Calculated properties

Calculations on BN [Fmm2, orthorhombic] ([001]–[100] shear strain: +6.75%) with r2SCAN+rVV10 yield a theoretical minimum direct band gap of 5.130 eV. Experiment gives BN (hexagonal layered, P63/mmc) a smallest direct gap of 6.36 eV (film, 300 K, photocurrent excitation spectroscopy).
Calculations on Sc2AlF9 [P-3m1] with DFT-PBEsol yield a theoretical minimum direct band gap of 6.493 eV.
With DFT-HSE06, we obtain for HfSiO4 [I4_1/amd, tetragonal] (under an applied pressure of 15 GPa) a theoretical minimum direct band gap of 7.502 eV.
With DFT-HSE06, we obtain for K2PtSe2 [Immm, orthorhombic] ([100]–[010] shear strain: +2.25%) a theoretical minimum direct band gap of 2.606 eV.
With DFT (LDA), we obtain for Hf2N2O [I4/mmm, tetragonal] a theoretical minimum direct band gap of 2.205 eV.
With HISS, we obtain for SrSn4Se2S3 [Immm] a theoretical minimum direct band gap of 0.668 eV.
Calculations on HP-clinoenstatite MgSiO3 (under an applied pressure of 8 GPa) with DD-PBE0 yield a theoretical minimum direct band gap of 8.981 eV. Experiment gives MgSiO3 (enstatite, Pbca) at ambient pressure a band gap of 8.8 eV (300 K, normal-incidence specular reflectance).
Calculations on KBrI2 [P63/mmc] with M08-SO yield a theoretical minimum direct band gap of 4.607 eV.
Calculations on Ge3Si [R3m, rhombohedral] with DFT-PBEsol yield a theoretical minimum direct band gap of 0.346 eV.
With DFT-HSE06, we obtain for Pb3Sn2S2Se3 [R3m, rhombohedral] a theoretical minimum direct band gap of 0.350 eV.
With r2SCANh, we obtain for MgSO4 [Cmcm, orthorhombic] a theoretical minimum direct band gap of 7.704 eV.
With DFT-HSE06, we obtain for B1 ZnO a theoretical minimum direct band gap of 3.959 eV. When ZnO (hexagonal, P63mc) is measured, the band gap is 3.3 eV.
With DFT-HSE06, we obtain for Ba2SiO4 [Fddd, orthorhombic] a theoretical minimum direct band gap of 5.769 eV.
Calculations on BiGaO3 [Cm, monoclinic] ((001) plane strained biaxially by +1%) with DFT-HSE06 yield a theoretical minimum direct band gap of 4.326 eV, a ΔE vs. the undeformed cell of 1.359 meV/atom and a ⟨σ∥⟩ (tension positive) of 1.877 GPa.
Calculations on ScSb2Se2S2Br [C2/m] (+2% uniaxial strain along [010], other dimensions held) with optB88-vdW yield a theoretical minimum direct band gap of 1.329 eV.
With DFT-HSE06, we obtain for CuAgHgSnS4 [I-4, tetragonal] a theoretical minimum direct band gap of 0.835 eV.